Computed values

| Crystal | Symmetry | Case | Functional | Remark | Result | experiment |
|---|---|---|---|---|---|---|
| half-Heusler CoSnTa | - | - | r²SCAN | - | bulk modulus B 180 GPa | - |
| Ir2Sn3Ge | R3m | - | r²SCAN | - | ρ$_{calc}$ 10.96 g/cm³; atomisation energy per atom 4.89 eV per atom; DOS at the Fermi level 0.468 per eV per atom | - |
| orthorhombic BiNb$_{2}$S$_{4}$ | Imm2 | - | r²SCAN+rVV10 | - | ρ$_{calc}$ 5.88 g/cm³; ΔE vs. competing phases 52 meV per atom; atomisation energy per atom 5.11 eV per atom; DOS at the Fermi level 0.26 per eV per atom | - |
| hexagonal AsSiZr$_{2}$ | P6$_{3}$/mmc | (10-10) slab | r²SCAN | - | E$_{vac}$ − E$_{F}$ 4.09 eV | - |
| rhombohedral C$_{8}$O$_{15}$Te | R3 | (10-17) slab | r²SCAN | - | surface energy 0.03 J m-2 | - |
| NaLa12Sn2VO24 | R3 | - | r²SCAN | - | G 34 GPa; modulus of elasticity in tension 91 GPa | - |
| rhombohedral O$_{8}$Se$_{2}$SrTl$_{2}$ | R-3m | - | r²SCAN+rVV10 | - | G 12 GPa; modulus of elasticity in tension 33 GPa | - |
| monoclinic Cm$_{2}$MoO$_{6}$ | C2/c | - | r²SCAN+U | - | O₂ evolution overvoltage 1.33 V; ΔG(OH* → O*) 0.84 eV; Gibbs free energy of OH adsorption -0.55 eV; absolute deviation of the OH* → O* reaction free energy from 1.6 eV 0.76 eV | - |
| Nb3VO6(SO4)4 | P1 | - | r²SCAN+rVV10 | - | ρ$_{calc}$ 3.54 g/cm³; ΔE vs. competing phases 17 meV per atom; atomisation energy per atom 5.37 eV per atom | - |
| BeSiN2 | P212121 | - | r²SCAN | - | E$_{f}$ -1.36 eV per atom | - |
| triclinic As$_{11}$Bi$_{5}$O$_{23}$ | P1 | - | the Bethe-Salpeter equation (on r²SCAN's bands) | - | S$_{1}$ exciton binding energy (BSE) 0.757 eV; E(first bright exciton) − E(S$_{1}$) 235 meV; energy of the first non-dark singlet exciton relative to the lowest singlet 0.000 meV; singlet–triplet exchange splitting of the lowest exciton 591.8 meV | - |
| tetragonal Ge$_{5}$Pr$_{2}$Ru$_{3}$ | P4/mnc | - | r²SCAN | 4f moments left out | net magnetic moment μ 0.00 μB/atom | - |
| orthorhombic Si$_{3}$Y$_{2}$ | Immm | - | r²SCAN+rVV10 | - | E$_{f}$ -0.59 eV per atom | - |
| orthorhombic ordered In$_{0.5}$Al$_{0.5}$As | Pna2$_{1}$ | - | r²SCAN | - | ρ$_{calc}$ 4.76 g/cm³; ΔE vs. competing phases 7 meV per atom; atomisation energy per atom 3.43 eV per atom | - |
| hexagonal FeNiSb | P-62m | - | GGA-PBEsol | - | bulk modulus B 68 GPa | - |
| rhombohedral Ba$_{2}$Pt$_{8}$Rb | R3m | - | r²SCAN | - | ρ$_{calc}$ 13.37 g/cm³; ΔE vs. competing phases 79 meV per atom; atomisation energy per atom 5.09 eV per atom; DOS at the Fermi level 0.34 per eV per atom | - |
| cubic Pd$_{16}$Se$_{7}$ | I-43m | - | HSE | - | net magnetic moment μ 0.13 μB/atom | - |
| orthorhombic ClH$_{2}$In$_{2}$NS$_{2}$ | Pmmn | - | HSE06+D3 | - | net magnetic moment μ 0.00 μB/atom | - |
| orthorhombic FeNbSi$_{2}$ | Pbam | - | r²SCAN | - | E$_{f}$ -0.48 eV per atom | - |
| K2MgSn | P63/mmc | - | HSE | - | calculated band gap E$_{g}$ 0.14 eV | - |
| LiIn2AsTeSe | P-4m2 | - | r²SCAN+rVV10 | - | atomic volume 28.7 A^3/atom | - |
| monoclinic Ba$_{4}$Be$_{3}$N$_{2}$O$_{6}$Si | C2 | - | r²SCAN+rVV10 | - | bulk modulus B 108 GPa | - |
| cubic Pt$_{3}$Ta | Pm-3m | - | r²SCAN | - | ρ$_{calc}$ 20.32 g/cm³; atomisation energy per atom 6.82 eV per atom; DOS at the Fermi level 1.307 per eV per atom | - |
| orthorhombic BaN$_{2}$Zr | Pna2$_{1}$ | - | r²SCAN | - | calculated band gap E$_{g}$ 2.41 eV | BaN2Zr (P4/nmm): band gap = 1.97 eV (polycrystal, optical absorption edge) |